HSE06 hybrid DFT gives MnW<sub>3</sub>Co<sub>8</sub> (P-4m2) a density of states within about 0.4 eV of the Fermi level of 0.408 states/eV per atom, a spin polarisation near the Fermi level of -27.42 % and a largest spin moment on one atom of 3.962 μB.

MACE-MPA-0 (machine-learned potential) predicts that SrLi6Zn4 (P-6m2) has a bulk modulus of 23 GPa.

DFT (PBEsol) gives VAu<sub>4</sub> (C2/m) a net magnetic moment of 0.00 μB/atom. Experimentally, VAu4 (I4/m) has a saturation moment per atom of 0.2013 μB (pulsed-field magnetization).

r2SCAN meta-GGA gives Mn<sub>5</sub>Co<sub>6</sub>Si (Immm) (biaxially strained by +1.5% in the (001) plane) a calculated band gap of 0.00 eV.

PBEsol+DMFT gives Pt<sub>3</sub>Mn<sub>4</sub> (R3) (remark: not the ground state) a largest lasting moment of a d shell in the paramagnet of 3.865 μB and a largest instantaneous moment of a d shell of 3.974 μB.

HISS predicts that Pd4In3Sn2 (C2/m) has a calculated band gap of 0.00 eV.

DFT-LDA gives MnNiGe (P63/mmc) a density of states within about 0.2 eV of the Fermi level of 0.644 states/eV per atom, a spin polarisation near the Fermi level of -10.75 %, a largest spin moment on one atom of 2.261 μB, a magnetocrystalline anisotropy (positive for an easy axis) of 0.022 meV/atom, a magnetocrystalline anisotropy per volume (positive for an easy axis) of 0.306 MJ/m³ and an orbital moment of the most magnetic element of 0.011 μB.

r2SCAN+D3(BJ)-ATM gives C6H14N4O4Se2 (P-1) a formation energy of -0.41 eV/atom.

r2SCAN meta-GGA predicts that Zn2Co (C2/m) has a density of states within about 0.4 eV of the Fermi level of 0.650 states/eV per atom.

DFT-LDA gives URhIn (P-62m) a net magnetic moment of 0.53 μB/atom.

r2SCAN meta-GGA gives BeHg3S4 (P-43m) (-1.2% biaxial strain in the (001) plane) a calculated band gap of 0.70 eV.

HSE06+D3(BJ) predicts that HfVSn<sub>2</sub>S<sub>8</sub> (P3m1) (biaxially strained by +1% in the (0001) plane) has a largest spin moment on one atom of 1.216 μB.

DFT (PBEsol) gives Sr<sub>2</sub>TeSe (P4/mmm) (remark: doubtful) a mean electron effective mass of 0.36 m_e.

HISS predicts that Mn2Fe3Pt2Pd (Pmm2) (remark: not the ground state) has a calculated band gap of 0.00 eV.

r2SCAN0 gives Ga<sub>4</sub>AlBAs<sub>6</sub> (P3m1) (biaxially strained by -2% in the (11-20) plane) a calculated band gap of 1.45 eV.

DFT (PBEsol) gives NaGdSe<sub>2</sub> (R-3m) a volume of 25.4 Å³/atom.

PET-MAD-S 1.6+D3(BJ) (machine-learned potential) gives Al<sub>7</sub>NP<sub>6</sub> (I-4m2) a bulk modulus of 92 GPa.

HLE17 predicts that Au3Ni4Si (P4/mmm) (at 9 GPa) has a density of states within about 0.2 eV of the Fermi level of 0.604 states/eV per atom.

OFR2 gives HgSe2 (Fm-3m) a volume of 24.9 Å³/atom.

rev-vdW-DF2 predicts that PtTa<sub>2</sub>Te<sub>6</sub> (C2/m) (lattice fixed to that of PtV<sub>2</sub>Te<sub>6</sub>) has a density of states within about 0.2 eV of the Fermi level of 0.522 states/eV per atom.

r2SCAN meta-GGA gives beta-plumbic oxide (P4<sub>2</sub>/mnm) a reflectance at 589 nm of 19.29 %, a refractive index at 589 nm of 2.406, an extinction coefficient at 589 nm of 0.568, a refractive index at 193 nm of 1.699 and an extinction coefficient at 193 nm of 0.832. Measurements on it find a refractive index of 2.3 (plattnerite, rutile type, at 589 nm, mean).

vdW-DF-cx predicts that Ba<sub>2</sub>ScMoO<sub>6</sub> (Fm-3m) has a density of states within about 0.2 eV of the Fermi level of 0.293 states/eV per atom.

r2SCAN meta-GGA gives cubic antiperovskite Ba<sub>3</sub>SnO (biaxially strained by +3% in the (001) plane) a density of 5.328 g/cm³, a mean distance to the nearest neighbour of 2.979 Å, a shortest distance from O to its first shell of neighbours of 2.687 Å, a longest distance from O to its first shell of neighbours of 2.815 Å and a strain normal to the (001) plane of -1.693 %.

rev-vdW-DF2 predicts that SbAs<sub>7</sub>O<sub>12</sub> (P1) (remark: doubtful) has a hole mass (harmonic mean over directions) of 2.024 m_e.

HSE06+D3 gives C<sub>3</sub>H<sub>5</sub>NS<sub>2</sub> (P-1) (under 4.5 GPa pressure) a calculated smallest direct gap of 3.476 eV and a hole mass (harmonic mean over directions) of 0.926 m_e.

HSE06 hybrid DFT predicts that HfTiAg<sub>10</sub> (I4/mmm) (uniaxial strain ε = +0.5% along [001]) has a volume of 18.0 Å³/atom.

TASK predicts that NaAu<sub>5</sub>Zn (I-4m2) (remark: doubtful: the k-mesh, or the interpolation on it, may be too coarse) has a density of states within about 0.2 eV of the Fermi level of 0.191 states/eV per atom.

HISS+SOC gives MoPtGa (Cmmm) (+2% uniaxial strain along [100], other dimensions held) a calculated band gap of 0.00 eV.

r2SCAN meta-GGA gives TaFe<sub>4</sub>Hg (F-43m) (lattice fixed to that of TaFe<sub>4</sub>Zn) an elastic constant C44 of 129.7 GPa, a largest spin moment on one atom of 2.238 μB, a Poisson's ratio (Hill average) of 0.281, a longitudinal speed of sound in a polycrystal of 5.325 km/s, a transverse speed of sound in a polycrystal of 2.939 km/s and an elastic Debye temperature of 417.7 K.

PET-OMat-S (machine-learned potential) gives USb (uranium monoantimonide) (P6<sub>3</sub>/mmc) (initialized in the NiAs-type phase) an elastic Debye temperature of 172.2 K.

PET-OMat-S+D3(BJ) (machine-learned potential) predicts that C14H14N4O6 (P-1) (-1.2% uniaxial strain along [010]) has a volume of 8.8 Å³/atom. Experiment gives unstrained C14H14N4O6 (P-1) a volume of 9.12 Å³/atom (100 K, diffraction).

HSE06 hybrid DFT predicts that Ti2BAs (Cmcm) (remark: without LO-TO splitting) has a highest zone-center phonon frequency of 595 cm-1.